DFT-PBEsol predicts that Hf2Ti2VN5 [I4/mmm] has a theoretical E$_{gap}$ of 0.0 eV.
Experimentally, CdS (F-43m) has a volume of 24.81 Å³/atom (diffraction). DFT (LDA) predicts that cubic CdS [F-43m] has an average volume per atom of 24 A^3/atom.
EAM (force field) predicts that FeCo5 [Cm] (+1.8% shear strain between [001] and [010]) has an energy relative to the unstrained structure of 0.487 meV per atom and a tangential stress of 0.881 GPa.
PET-OMAD-S (machine-learned potential) predicts that ordered Sn$_{1.5}$Ge$_{0.5}$C [P3m1] has an average volume per atom of 19 A^3/atom.
DFT-HSE06 gives BaPbRu2O6 [Imm2] a theoretical E$_{gap}$ of 0.0 eV.
DFT-PBE gives ordered InP$_{0.5}$Sb$_{0.5}$ [P-4m2] an incompressibility of 46 GPa.
CHGNet 0.3.0 (machine-learned potential) gives the magnesium zirconium osmium carbide MgZrOs$_{2}$C$_{4}$ [P4mm] ((110) in-plane biaxial strain of -2%) an energy relative to the unstrained structure of 9.242 meV per atom and an avg. in-plane stress (+ = tension) of -6.189 GPa.
In experiments on unstrained AlAs (F-43m), the shear modulus is 44 GPa and the Young's modulus is 116 GPa. DFT-PBEsol predicts that wurtzite AlAs (in the unit cell of GaAs) has a hole effective mass m$_{h}$* harmonically averaged over directions of 0.288 m_e, a G$_{H}$ of 38.02 GPa, a VRH Young's modulus of 97.74 GPa, a second-order elastic constant C$_{11}$ of 132.3 GPa and a second-order elastic constant C$_{12}$ of 54.31 GPa.
DFT (LDA) predicts that the molybdenum iron gallium germanide MoFeGa$_{2}$Ge$_{2}$ [P-4m2] (+1.6% axial strain along [100] at fixed cross-section) has an electronic DOS in a window of about ±0.2 eV centered on the Fermi energy of 0.799 states/eV per atom, a DOS spin polarization near E$_{F}$ of -16.39 %, a largest local magnetic moment (spin contribution) of 1.483 μ_B, an energy relative to the unstrained structure of 1.820 meV per atom and a uniaxial stress σ (positive in tension) of 2.491 GPa.
DFT-r2SCAN predicts that the barium titanium lead oxide Ba$_{2}$TiPbO$_{6}$ [Amm2] ((001) in-plane biaxial strain of +3%) has a distance from barium to the furthest atom in its first coordination sphere of 3.084 Å and a strain component in the direction normal to (001) of -1.914 %.
rSCAN gives the copper magnesium arsenide CuMg$_{4}$As$_{3}$ [P-6m2] an electronic DOS in a window of about ±0.2 eV centered on the Fermi energy of 0.099 states/eV per atom.
DFT-PBEsol gives the bismuth niobium selenide BiNbSe$_{4}$ [Cmmm] (remark: doubtful) an electronic DOS in a window of about ±0.2 eV centered on the Fermi energy of 0.275 states/eV per atom.
GFN1-xTB (tight binding) predicts that SiGe [R-3m] has a second-order elastic constant C$_{44}$ of 35.91 GPa.
DFT-PBE gives ZrTl intermetallic [P4/nmm] (in the unit cell of ZrAg) an electronic DOS in a window of about ±0.2 eV centered on the Fermi energy of 1.126 states/eV per atom and a ⟨v$_{F}$⟩ of 3.007 10⁵ m/s.
DFT-r2SCAN gives a two-dimensional structure of ordered Hf$_{0.75}$Zr$_{0.25}$Se$_{2}$ a theoretical E$_{gap}$ of 1.0 eV.
BLYP predicts that Ti2Nb2VN5 [I4mm] (+1% biaxial strain in the (100) plane) has an electronic DOS in a window of about ±0.2 eV centered on the Fermi energy of 0.580 states/eV per atom and an avg. in-plane stress (+ = tension) of 4.152 GPa.
DFT-HSE06 predicts that ordered ZnSn$_{0.5}$Si$_{0.5}$O$_{3}$ [R3] has a theoretical E$_{gap}$ of 4.3 eV.
DFT-r2SCAN predicts that the hafnium zirconium titanium nitride HfZr$_{2}$Ti$_{3}$N$_{6}$ [C2/m] ((001) in-plane biaxial strain of -1.5%) has an average volume per atom of 11 A^3/atom.
DFT-PBEsol predicts that WSi2 [Fm-3m] has a ⟨v$_{F}$⟩ of 4.849 10⁵ m/s.
DFT-PBE predicts that TaMnMoP3 [R3] (on the lattice of TaWMoP3) has an electronic DOS in a window of about ±0.2 eV centered on the Fermi energy of 0.692 states/eV per atom, a DOS spin polarization near E$_{F}$ of 26.29 %, a largest local magnetic moment (spin contribution) of 2.313 μ_B, a ħω_p (directional average) of 2.682 eV, a Drude ħω_p (ab-plane component) of 2.501 eV and an intraband plasma frequency ω$_{p}$ (E ∥ c) of 3.011 eV.
WC gives κ-carbide AlCCo$_{3}$ an average volume per atom of 10 A^3/atom.
PBE+U predicts that the barium lutetium manganese oxide Ba$_{2}$LuMn$_{3}$O$_{7}$ [Pmmm] has a largest local magnetic moment (spin contribution) of 4.320 μ_B.
r2SCAN+rVV10 gives MoSe$_{2}$Te$_{2}$Ti [Pm] (under 0.5 GPa) an electronic DOS in a window of about ±0.4 eV centered on the Fermi energy of 0.583 states/eV per atom.
DFT-PBE gives BiNa$_{2}$O$_{6}$Sb [R3] ((0001) in-plane biaxial strain of +2%) an avg. in-plane stress (+ = tension) of 4.352 GPa.